Simulation summary

| Crystal | Space group | Case | Functional | Remark | Result | expt. |
|---|---|---|---|---|---|---|
| α′-AlH3 | - | neutral hydrogen vacancy (V_H) (site 4 of 4), 72-atom simulation cell | hybrid DFT (HSE06) | - | calculated largest Eg near the Fermi energy 1.774 eV; calculated energy gap between occupied and unoccupied states 1.601 eV; total spin moment ms of the cell 1 μB; largest on-site spin moment 0.035 μB | undoped AlH3 (R-3c): optical gap 3.72 eV (powder, UV-vis diffuse reflectance absorption edge) |
| tetragonal Al3As2CuSe2 | P-4m2, No. 115 | antimony substitutional on arsenic (Sb_As), 1 in every 8 substituted | AM05 | doubtful: it includes the strain energy of another functional's geometry | substitution energy E_sub 0.95 eV | - |
| BiSb3Te3 | C2/m | Se substituting for Te (next to 3 Sb), 1 in 18 | vdW-DF3-opt1 | - | substitution energy E_sub -0.12 eV | - |
| rhombohedral AlInO3 | R3c, No. 161 | germanium substitutional on aluminum (Ge_Al), 1 in every 8 substituted | DFT (r2SCAN) | - | a-axis length 5.171 Å; unit-cell edge length c 13.33 Å; mean distance between the dopant and its 6 nearest neighbours 1.922 Å; relative change in volume per atom 1.114 % | - |
| monoclinic Al3As5In5P3 | Pm, No. 6 | tellurium substitutional on arsenic (Te_As) (site 5 of 5), 1 in every 10 substituted | r2SCAN+SOC | doubtful: it includes the strain energy of another functional's geometry | substitution energy E_sub 1.16 eV | - |
| tetragonal CuRhSi2Zr | I-4m2, No. 119 | neutral copper vacancy (V_Cu), 25-atom supercell, elemental reference states | DFT-PBEsol | - | formation energy 0.84 eV | - |
| trigonal NiSe2 | P-3m1, No. 164 | - | rVV10 | - | average volume per atom 19.0 Å³/atom | NiSe2 (Pa-3): volume 17.67 Å³/atom (diffraction) |
| TaRh2 | Cmcm | (001) surface, 7.8 Å film | HISS | - | WF 4.62 eV | - |
| TaNb3C4 | Pm-3m | neutral Nb vacancy, 32-atom cell, from the pure elements | SevenNet-0 (machine-learned potential) | - | formation energy 3.53 eV | - |
| monoclinic AlInTe3 | Cc, No. 9 | (010) face, 6.4 Å thick film | N12-SX | - | calculated energy band gap 1.73 eV | - |
| okayamalite (B2Ca2O7Si) | - | (100) face, 7.1 Å thick film | DFT-PBEsol | - | calculated lowest direct bandgap 4.685 eV | - |
| tetragonal BaMnO4Sr | I4mm, No. 107 | indium substitutional on manganese (In_Mn), 1 in every 4 substituted | SCAN+rVV10 | - | total spin moment ms of the cell 2 μB; largest on-site spin moment 2.640 μB | - |
| monoclinic Ba3Cl2O5W | P21/m, No. 11 | neutral interstitial copper (Cu_i), 44-atom supercell, elemental reference states | DFT-PBEsol | doubtful: it relaxed to a cell whose proportions differ from the given one's by over 8% | formation energy 3.53 eV | - |
| BeP2 | P21/c | (001) surface, 10.3 Å film | rSCAN | - | electron affinity χ 4.98 eV | - |
| Hf4SiN3 | P63/mmc | S substituting for N (site 1 of 2), 1 in 18 | hybrid DFT (HSE06) | doubtful: the k-mesh, or the interpolation on it, may be too coarse | DOS within ~0.4 eV of EF 0.309 states/eV per atom | - |
| trigonal GeIO6Rb | P312, No. 149 | (11-20) face, 7.6 Å thick film | MGGAC | - | electron affinity χ 4.79 eV | - |